Computed values

When the (110) surface of rock-salt SrTe in Fm-3m (ending in half a plane of SrTe over SrTe, from the bulk band edges) is calculated with HSE06, the electron affinity χ is 2.5 eV. Measurements on SrTe (Fm-3m) find an electron affinity of 2.4 eV (temperature dependence of conductivity and thermionic emission). We ran r2SCAN with HSE06 band edges on substitutional C on the O site (C<sub>O</sub>) in silicon dioxide in I-42d (under the most favorable growth conditions for the defect) and found that its E<sub>f</sub>(q = +2, E<sub>F</sub> = E<sub>VBM</sub>) is 2.31 eV, its E<sub>f</sub>(q = +1, E<sub>F</sub> = E<sub>VBM</sub>) is 2.58 eV, its E<sub>f</sub>(q = 0, E<sub>F</sub> = E<sub>VBM</sub>) is 3.95 eV, its E<sub>f</sub>(q = -1, E<sub>F</sub> = E<sub>VBM</sub>) is 9.36 eV and its E<sub>f</sub>(q = -2, E<sub>F</sub> = E<sub>VBM</sub>) is 17.05 eV. We ran HSE06 on interstitial F (F<sub>i</sub>) in zinc hexafluorotitanate in R-3 and found that its trap level E<sub>t</sub> − E<sub>v</sub> (+1/0) is 1.26 eV, its trap depth E<sub>c</sub> − E<sub>t</sub> (+1/0) is 5.28 eV, its trap level E<sub>t</sub> − E<sub>v</sub> (0/-1) is 2.21 eV and its trap depth E<sub>c</sub> − E<sub>t</sub> (0/-1) is 4.33 eV. When the (40-1) surface of InCr5Se8 in Cm (ending in Se over Cr, Se, 2 Se, Cr and In) is calculated with r²SCAN, the vacuum work function is 5.4 eV. We ran r²SCAN on the (2 1 0) surface plane of rock-salt zinc(II) oxide (terminated by half a plane of ZnO over ZnO) and found that its E<sub>surf</sub> is 1.3 J/m^2. We ran r²SCAN on a vacancy–H defect pair (V<sub>Zr</sub>–H<sub>i</sub>) in m-zirconium dioxide and found that its metastable trap level E<sub>t</sub> − E<sub>v</sub> (-1/-2) is 1.25 eV and its metastable trap level E<sub>t</sub> − E<sub>v</sub> (-2/-3) is 0.75 eV. When Ga on Zn's site next to Li on Zn's site in InGaZnO4 in P2/m (an ordered alloy) is calculated with HSE06, the pair binding energy for (Ga<sub>Zn</sub>–Li<sub>Zn</sub>)<sup>+1</sup> formed from Ga<sub>Zn</sub><sup>+1</sup> + Li<sub>Zn</sub><sup>0</sup> (isolated defects minus complex) is 0.09 eV and the pair binding energy for (Ga<sub>Zn</sub>–Li<sub>Zn</sub>)<sup>0</sup> formed from Ga<sub>Zn</sub><sup>+1</sup> + Li<sub>Zn</sub><sup>-1</sup> (isolated defects minus complex) is 0.45 eV. We ran r2SCAN+rVV10 on the (0001) surface plane of anti-La2O3-type Mg<sub>3</sub>Sb<sub>2</sub> (terminated by half a plane of Mg over Sb, from the bulk band edges) and found that its valence band maximum below the vacuum level is 3.7 eV. Measurements on Mg3Sb2 (P-3m1) find an ionisation energy of 3.8 eV (photoemission threshold). We ran r²SCAN on the (1 0 0) surface plane of fcc iron (terminated by Fe over Fe) and found that its local magnetic moment of the topmost Fe atoms is 3.11 μ_B. We ran r2SCAN with HSE06 band edges on interstitial O in SbO(AsO4) in P212121 (remark: further charges may be stable) and found that its trap level E<sub>t</sub> − E<sub>v</sub> (+2/0) is 1.88 eV, its trap depth E<sub>c</sub> − E<sub>t</sub> (+2/0) is 2.09 eV, its trap level E<sub>t</sub> − E<sub>v</sub> (0/-2) is 3.34 eV and its trap depth E<sub>c</sub> − E<sub>t</sub> (0/-2) is 0.63 eV. When a Pt vacancy (V<sub>Pt</sub>) in MgPd<sub>2</sub>PtO<sub>6</sub> in Cmmm is calculated with HSE06, the trap level E<sub>t</sub> − E<sub>v</sub> (0/-1) is 0.01 eV, the trap depth E<sub>c</sub> − E<sub>t</sub> (0/-1) is 0.48 eV, the trap level E<sub>t</sub> − E<sub>v</sub> (-1/-2) is 0.04 eV and the trap depth E<sub>c</sub> − E<sub>t</sub> (-1/-2) is 0.44 eV. We ran r²SCAN on the (1 0 1) surface plane of YPd<sub>5</sub>Ga<sub>2</sub> in I4/mmm (terminated by half a plane of Pd over Pd and Ga) and found that its outward relaxation of surface Pd atoms relative to the slab center is -0.20 Å.